DFT results

crystal  symmetry  system  theory  remark  result  measured
bare NiSi(010), in the setting Pnma, whose b is the shortest axis  -  reaction HfCl4 → HfCl3* + Cl* (with further changes of bonds), 1.13 nm² cell  optB88-vdW//r²SCAN+rVV10  r2SCAN+rVV10 missed its lab check on barriers; includes a rearrangement of the surface; the slab has a lower form  E_a from the adsorbed state 0.36 eV  -
O_i in a-In-Ga-Zn-O (In:Ga:Zn = 3:1:1)  -  charge 0, as a peroxide ion, with O bonded to Ga at 1.97 Å, In at 2.19 Å, and O bonded to Zn at 2.01 Å, In at 2.20 Å  r2SCAN  a learned potential made the glass  oxygen–oxygen bond length 1.480 Å; highest harmonic frequency from a partial Hessian of the defect atoms only 886 cm^-1; average partial charge of that oxygen from Bader analysis -0.70 e  -
product complex of the gas-phase ligand exchange GeCl4 + Al(N(CH3)2)3 → GeCl3N(CH3)2 + Al(N(CH3)2)2Cl  -  total electron spin 0  PBE0-D3(BJ)//ωB97X-D3(BJ)  not checked against measurements  ΔH_298 with respect to the isolated reactants -167.7 kJ/mol  -
layered hexagonal (held flat) AlN with In on 25% of the cation sites, with the dopants confined to every second basal plane  -  stress-free, Al36In12N48 cell  PBEsol  not checked against measurements  unit-cell parameter a 3.414 Å; c-axis lattice constant 4.417 Å  -
amorphous InGaZnO4 of low density (4.75 g/cm³)  -  O atom (bonded to 1 Ga and 2 Zn at 1.80 to 1.96 Å), defect-free, quenched sample 2  HSE06 on r²SCAN geometries  such values missed their lab check; a learned potential made the glass  ¹⁷O quadrupole coupling constant (C_Q) 4.59 MHz  -
MgCp2 adsorbed on bare α-quartz SiO2(0001), closed by siloxane bridges  -  0.70 intact molecules per nm²  r²SCAN+rVV10  -  minimum nonbonded H(ads)···O(surf) distance 2.60 Å  -
reaction MoH2(cyclo[CCHCHCHCH])(Cp)* → MoH2(Cp)* + cyclo[CCHCHCHCH]* on Mo(321)  -  -  harmonic transition-state theory on optB88-vdW//rev-vdW-DF2  the same calculation in rev-vdW-DF2 missed its lab check on barriers  log₁₀ of the forward rate constant k_f (s⁻¹) at 200 °C 8.5; log₁₀ of the forward rate constant k_f (s⁻¹) at 300 °C 9.3; log₁₀ of the forward rate constant k_f (s⁻¹) at 400 °C 9.9; 300 °C reverse rate constant per site at unit coverages, log10(k/s⁻¹) 4.7  -
Pt8Al21  I4_1/a, no. 88  -  RPBE//rev-vdW-DF2  -  E_f -0.74 eV per atom  formation enthalpy -2088 kJ/mol (quoted from the de Boer and Pretorius compilations)
the gas-phase dissociative ionization e⁻ + BCl(NEtMe) → BCl⁺ + NEtMe + 2 e⁻  -  -  r²SCAN-D4//ωB97X-D3(BJ)  not checked against measurements  thermochemical threshold at 0 K 13.38 eV  -
reaction Pt(MeCp)(CH3)3(g) + 1/2 Si2H6(g) → PtSi(s) + cyclo[C(CH2)CHCHCHCH](g) + 3/2 C2H4(g) + 7/2 H2(g)  -  -  ωB97M-V with measured sublimation enthalpies and rev-vdW-DF2's formation energy of the solid  this method missed its lab check  reaction enthalpy at 298 K -0.70 eV  -
O vacancy in the vicinity of the a-SiO2/a-Al2O3 interface  -  d_int = 0.6 Å (in a-Al2O3, from interface #1)  HSE06  one site in one model; shallow levels aren't counted; a lower structure may be missing  thermodynamically stable charge state with E_F at the valence band maximum of amorphous Al2O3 2 e; stable charge q with the Fermi energy at the amorphous Al2O3 conduction-band edge 0.00 e  -
the aqueous cleavage of the Si-O bond of Si(OH)3-OSn(OH)3 (a cluster model of a silicate of Sn) by water  -  3 further explicit waters, in pure water, associative path  LC-ωPBE-D3(BJ)/SMD//B3LYP-D4  this method missed its lab check; includes the metal's uptake of water; the metal may hold too few waters; forms with a further bridge, which can be much lower, were left out  ΔG of the reactant complex vs. separated reactants (25 °C) -36.7 kJ/mol; G(TS1) − G(separated reactants) for Si–O bond formation with H transfer at 25 °C 26.0 kJ/mol; free energy of the adduct intermediate relative to the isolated reactants at 25 °C 4.3 kJ/mol; free energy of the second transition state (Si–O bond breaking) relative to the isolated reactants at 25 °C 16.2 kJ/mol; G(product complex) − G(separated reactants) at 25 °C -23.6 kJ/mol  -
corundum (Al2O3)  -  Ge-for-Al substitution (GeAl), charge -2, spin 1/2, about C3 symmetry, nucleus: O with 3 Al at 1.80 to 1.88 Å and 1 Ge at 2.05 Å, 2.05 Å from the atom with the most spin, mean of 3 alike  HSE06  this charge is never the stable one  ¹⁷O HFC principal value A_ii (lowest in magnitude) 1.92 MHz; ¹⁷O principal hyperfine coupling constant (middle by magnitude) 11.4 MHz; ¹⁷O HFC principal value A_ii (greatest in magnitude) 13.5 MHz; core contribution to the ¹⁷O Fermi contact term 1.49 MHz  -
otherwise clean Si(001)-2×1, strained by −1.5% in its plane  -  reaction Cl* + H* → HCl(g) (recombinative desorption) at the two atoms of one dimer (Si-Cl and Si-H), 2.29 nm² cell  r²SCAN+rVV10  not checked against measurements  E_rxn to fully separated products 2.89 eV  -
ZrSb2  Pnnm, no. 58  at the r2SCAN equilibrium geometry, lattice constants ordered c < a < b  r²SCAN+SOC  -  Fermi velocity averaged over the Fermi surface 3.99 ×10⁵ m/s  -
perovskite polymorph of KTaO3  -  (001) film at +2% biaxial strain, space group Amm2  LDA  not checked against measurements  strain energy with respect to the stress-free structure 67.1 meV per formula unit; avg. in-plane stress (tensile +, compressive −) 7.2 GPa  -
otherwise H-terminated 4H-SiC(000-1)  -  reaction PH2* → PH* + H* (decomposition of an adsorbed fragment; the group's H moves to a surface C atom that is two bonds from its site) at two neighbouring top atoms (C-PH2 and bare C), periodic surface cell, 0.98 nm²  RPBE//r²SCAN+rVV10  r2SCAN+rVV10 missed its lab check on barriers  E_act 0.44 eV; ΔE‡_rev 1.39 eV  -
the gas-phase ligand exchange NbI5 + Si2H6 → NbHI4 + SiH3SiH2I  -  -  ωB97M-V//ωB97X-D3(BJ)  not checked against measurements  Δ‡H at 298 K (singlet PES, referenced to separated reactants) 48.9 kJ/mol  -
gas-phase cleavage of the parent ion ZnBrI⁺ into the fragment ion ZnI⁺ and atomic Br  -  -  ωB97M-V//ωB97X-D3(BJ)  not checked against measurements  dissociation energy at 0 K 2.20 eV  -
single CO molecule on a suspended graphene membrane with one hydrogen-passivated pore (ten atoms of two fused rings removed, 8 edge sites, one H per site)  -  bound by physisorption  r²SCAN+rVV10  -  O-C bond length in the molecule 1.135 Å; maximum displacement magnitude u_max among sheet atoms 0.16 Å; total spin magnetic moment 0.00 μ_B  -
Pca21-phase Hf0.5Zr0.5O2 doped with 6.25% Al and 6.25% Gd (cation-site basis) and containing 3.12% compensating O vacancies (O-site basis)  -  relaxed lattice parameters and positions (zero stress), one Hf14Zr14Al2Gd2O62 SQS, no configurational averaging  r²SCAN+rVV10  -  effective coordination number around Al 5.1; average bond distance of Al to its bonded neighbors 1.912 Å; effective coordination number around Hf 6.5; average bond distance of Hf to its bonded neighbors 2.124 Å; effective coordination number around Zr 6.4; average bond distance of Zr to its bonded neighbors 2.131 Å  -
AlN(10-10) with NH2 on every surface Al and H on every surface N, one per atom  -  reaction N-H* + MoO2Cl2 → N-MoO2Cl* + HCl (first ligand exchange), periodic surface cell, 0.93 nm²  transition-state theory on rev-vdW-DF2//r²SCAN+rVV10  r2SCAN+rVV10 missed its lab check on barriers; a lower path may exist; the products lie above the transition state  log₁₀ of the first-order rate constant for reaction from the adsorbed state, in s⁻¹, at 100 °C 7.1; log₁₀ of the first-order rate constant for reaction from the adsorbed state, in s⁻¹, at 200 °C 8.3; log₁₀ of the first-order rate constant for reaction from the adsorbed state, in s⁻¹, at 300 °C 9.2; log₁₀ of the first-order rate constant for reaction from the adsorbed state, in s⁻¹, at 400 °C 9.8  -
ordinary oxygen site in the vicinity of the interface of amorphous SiO2 on amorphous InGaZnO4  -  2.2 Å into the amorphous InGaZnO4 from interface 2, total charge +1, reaction: O-H → H on another O, sought towards the channel's middle  HSE06  one path at one site in one model; the products have a lower arrangement; not checked against measurements  energy of the transition state relative to the final state 0.49 eV; reaction energy, ΔE 0.20 eV  -
cubic BN  -  N-site vacancy (VN), charge +2, spin 1/2, about Td symmetry, nucleus: B with 3 N at 1.49 Å, with the most spin, mean of 4 alike  r²SCAN on HSE06 geometries  -  ¹¹B quadrupolar coupling constant C_Q 3.57 MHz; N↑ − N↓ in the atom's Voronoi cell 0.174 electrons  -